Computed values

compound; space group; case; theory; remark; result; experiment
GaB3N3As; R3m; on the lattice of AlB3N3As; GGA-PBEsol; without LO-TO splitting; highest Γ-point phonon frequency 1163 cm^-1; -
MnGeF6; P-1, No. 2; -; GW (G0W0@r2SCAN); -; computed E_gap 6.50 eV; -
Sr2Hg4AlInSi2; C2; -; GGA-PBEsol; without LO-TO splitting; highest Γ-point phonon frequency 318 cm^-1; -
wurtzite AlN; P63mc; +3% shear strain between [1-100] and [11-20]; TASK; -; computed direct gap E_g,dir 5.980 eV; unstrained AlN (wurtzite, P63mc): band gap = 6.2 eV (298 K)
LaAgPt2Tl2; Cccm; -; AM05; -; volume 21.6 Å^3/atom; -
Cd3HgSTe3; P3m1; -1.5% uniaxial strain along [11-20], other dimensions held; Stillinger-Weber (force field); -; lowest optical-branch frequency at the BZ center (negative for an imaginary mode) 33.58 cm^-1; -
Co2PtNiAl2; P-4m2, No. 115; -; PET-OMat-S (machine-learned potential); -; max. Γ phonon freq. (computed cell) 398.4 cm^-1; -
B2NP; P3m1, No. 156; -; r²SCAN; -; volume 8.8 Å^3/atom; -
In2Ga3Sb5; Imm2; -; PET-OMat-S (machine-learned potential); -; "Voigt–Reuss–Hill shear modulus 22.75 GPa; polycrystalline Young's modulus (Hill) 57.34 GPa; Poisson's ratio (Voigt–Reuss–Hill average) 0.260; empirically estimated Vickers hardness 3.436 GPa; polycrystalline longitudinal elastic wave velocity v_l 3.622 km s⁻¹; polycrystalline shear wave velocity 2.063 km s⁻¹"; -
Al4SiC4; P6_3mc, No. 186; +1% uniaxial strain along [1-100]; r²SCAN; -; "total energy per atom referenced to zero strain 1.173 meV/atom; uniaxial tensile stress (negative in compression) 3.342 GPa"; -
ZrIn2Ga; I4/mmm, No. 139; -; PET-MAD-S 1.6 (machine-learned potential); without LO-TO splitting; highest Γ-point phonon frequency 191 cm^-1; -
VIrSn; F-43m; -; GGA-PBEsol; doubtful; "average high-frequency dielectric constant 33.09; direction-averaged lattice contribution to the thermal conductivity at 300 K 13.11 W m-1 K-1; isotropic average of the lattice thermal conductivity tensor at 300 K in the absence of isotopic disorder 13.25 W m-1 K-1; mean long-wavelength refractive index 5.752"; -
LiFe2SiP; I4mm, No. 107; -; GGA-PBEsol; -; formation enthalpy -0.50 eV/atom; -
BeInAlTeSe3; P1, No. 1; -; HSE; -; computed direct gap E_g,dir 2.108 eV; -
ordered Si0.5Ge0.125Sn0.375; Amm2, No. 38; -; GGA-PBEsol; -; formation enthalpy 0.13 eV/atom; -
La6MoO12; R-3, No. 148; at 2 GPa; r²SCAN; -; ΔV/V -1.474 %; -
pyrite-type SiO2; -; -; non-SCC DFTB (tight binding); without LO-TO splitting; highest Γ-point phonon frequency 893 cm^-1; SiO2 (P42/mnm): highest zone-centre phonon = 966.2 cm⁻¹ (Raman)
Li2HgBr4; P-42m, No. 111; -; HSE; -; computed direct gap E_g,dir 3.362 eV; -
LaSnSbO6; P312; -; GGA-PBEsol; -; lowest optical-branch frequency at the BZ center (negative for an imaginary mode) 123.7 cm^-1; -
V2Zn3; P-1, No. 2; -; GGA-PBEsol; -; net magnetic moment μ 0.10 μB/atom; -
RbKLi2Te2; P4mm; -; WC; -; formation enthalpy -1.07 eV/atom; -
antiperovskite La3InC; -; -; GGA-PBEsol; -; "density of states within about 0.4 eV of the Fermi energy 0.788 states/eV per atom; max. Γ phonon freq. (computed cell) 383.2 cm^-1"; -
MgPb5SSe5; P2/m, No. 10; +1.5% biaxial strain in the (001) plane; r²SCAN; without LO-TO splitting; highest Γ-point phonon frequency 204 cm^-1; -
Zr4Fe2Pd2Bi3Sb; C2, No. 5; on the lattice of Zr4Fe2Ni2Bi3Sb; r2SCAN-L; -; computed E_gap 0.77 eV; -